Calculated properties

gallium selenide GaSe, isolated sheet
functional: LDA
ionization potential (IP): 6.06 eV

BiSbSe$_3$, isolated sheet, 180°-twisted bilayer with Se directly above non-interfacial Se
functional: r²SCAN+D3(BJ)
lattice parameter a: 4.073 Å
mean nearest-neighbour (NN) spacing: 2.855 Å
vertical height h between the lowest and highest atoms: 16.74 Å
center-to-center interlayer distance: 9.807 Å

In$_2$TeSe, isolated sheet, 2L, θ = 0°, Se-over-hollow registry
functional: HSE06
remark: doubtful
conduction band minimum below the vacuum level: 3.97 eV

niobium sulfide NbS$_2$, isolated sheet, bilayer, parallel stacking, S over S
functional: PBE+D3(BJ)
lattice parameter a: 3.306 Å
mean nearest-neighbour (NN) spacing: 2.467 Å
vertical height h between the lowest and highest atoms: 9.512 Å
center-to-center interlayer distance: 6.375 Å

In3AlP4 (Cm)
functional: revPBE
average volume per atom: 25.7 Å3/atom

Al (Fm-3m)
functional: r²SCAN+rVV10
average volume per atom: 15.8 Å3/atom
experimental value: volume 16.41 Å³/atom (diffraction)

intermetallic Mg$_2$LiAu (R$\bar{3}$m, No. 166), (2+2) SL
functional: PBEsol
mass density: 5.787 g/cm³
mean nearest-neighbour (NN) spacing: 2.741 Å
lattice parameter a: 4.650 Å
cell length c: 23.22 Å
mean Li–neighbor distance (8 nearest neighbors): 2.917 Å
mean Au–neighbor distance (8 nearest neighbors): 2.822 Å

intermetallic SrNaInHg (P4/nmm, No. 129), (1+1) SL
functional: PBE
average volume per atom: 30.2 Å3/atom

MoSSe, isolated sheet, 2L, θ = 0°, S-over-hollow registry
functional: HSE06
computed E$_{gap}$: 1.38 eV

hafnium zirconium tin oxide HfZrSn$_2$O$_8$ (P$\bar{1}$, No. 2), (1+1) SL
functional: PBEsol
formation energy per atom: -2.60 eV/atom

Al2PbGeI2, sheet, two layers, parallel, I over Al
functional: PBE+D3(BJ)
density of states within about 0.2 eV of the Fermi energy: 0.345 states/eV per atom
bilayer E$_{bind}$ per unit area: 0.275 J/m^2

Fe4NiPtB6 (C2/m, No. 12), 2/2 SL
functional: PBE
largest single-site spin moment (m$_{max}$): 0.899 Bohr magnetons

PdBrCl (R3m, No. 160), (1+1) SL
functional: rev-vdW-DF2
formation energy per atom: -0.37 eV/atom

CdHgSSe (P222$_1$, No. 17), (1+1) SL
functional: PBE
mean Hg–neighbor distance (4 nearest neighbors): 2.656 Å

sodium tantalum niobium oxide Na$_2$TaNbO$_6$ (Pmm2, No. 25), (1+1) SL
functional: rSCAN
CBM effective mass: 0.47 m₀

intermetallic NbW$_2$ (Fmmm, No. 69)
functional: MACE-MPA-0 (machine-learned potential)
formation energy per atom: -0.06 eV/atom

Co$_3$SiGe (P3m1, No. 156), (2+2) SL
functional: PBE
remark: doubtful: it includes the strain energy of another functional's geometry
formation energy per atom: -0.18 eV/atom

titanium niobium carbide TiNbC (P3m1, No. 156)
functional: PET-OMat-S (machine-learned potential)
G$_{Hill}$: 58.45 GPa
aggregate Young's modulus Y (VRH): 157.0 GPa
single-crystal elastic constant C11: 337.3 GPa
single-crystal elastic constant C12: 86.55 GPa
single-crystal elastic constant C13: 84.82 GPa
single-crystal elastic constant C33: 314.7 GPa

cobalt bromide CoBr$_2$, isolated sheet, bilayer, parallel stacking, Br over Br
functional: rev-vdW-DF2
conduction band minimum below the vacuum level: 5.97 eV

cobalt nickel aluminum silicide CoNi$_3$Al$_4$Si$_4$ (Cm, No. 8), (2+2) SL
functional: r²SCAN
density of states within about 0.4 eV of the Fermi energy: 0.363 states/eV per atom

Al$_2$TeSe, isolated sheet, double layer, 180° relative rotation, Se facing a hollow of the other layer
functional: r²SCAN+D3(BJ)
remark: doubtful
conduction band minimum below the vacuum level: 3.62 eV

intermetallic NbW (P4/nmm, No. 129), (4+4) SL
functional: PBE
density of states within about 0.4 eV of the Fermi energy: 0.687 states/eV per atom

HfZrTi$_2$Si$_2$Ge$_2$ (Pm, No. 6), (1+1) SL
functional: r²SCAN
density of states within about 0.4 eV of the Fermi energy: 0.344 states/eV per atom

indium aluminum arsenide InAlAs$_2$ (Pmc2$_1$, No. 26)
functional: PBEsol
computed E$_{gap}$: 0.70 eV

TaNbS$_2$F$_4$ (P4/mmm, No. 123), (2+2) SL
functional: PBEsol
formation energy per atom: -2.05 eV/atom

HfNbSi2C4 (P3m1), 1 + 1 superlattice
functional: PBEsol
computed E$_{gap}$: 0.00 eV

Ni$_4$SbPAs$_2$ (Pmm2, No. 25), (2+2) SL
functional: PBEsol
mean Sb–neighbor distance (6 nearest neighbors): 2.531 Å

Cd$_2$PCl, isolated sheet, 2L, θ = 0°, Cd-over-hollow registry
functional: PBE+D3
remark: doubtful
workfunction: 4.57 eV

magnesium phosphide Mg$_3$P$_2$ (P$\bar{3}$m1, No. 164)
functional: PBEsol
mass density: 2.332 g/cm³
mean nearest-neighbour (NN) spacing: 2.579 Å
lattice parameter a: 4.137 Å
cell length c: 6.481 Å
mean P–neighbor distance (7 nearest neighbors): 2.671 Å
experimental value: Mg3P2 (Ia-3): density 2.02 g/cm³

HfSeTe, isolated sheet, parallel bilayer, Te-on-Hf stacking
functional: vdW-DF2
computed E$_{gap}$: 0.28 eV

AlInB$_2$Sb$_4$ (P$\bar{4}$m2, No. 115), (2+2) SL
functional: PBE
density of states within about 0.4 eV of the Fermi energy: 0.132 states/eV per atom

InTe, sheet, two layers, turned 180°, Te over a hollow
functional: PBE+D3(BJ)
bilayer E$_{bind}$ per unit area: 0.313 J/m^2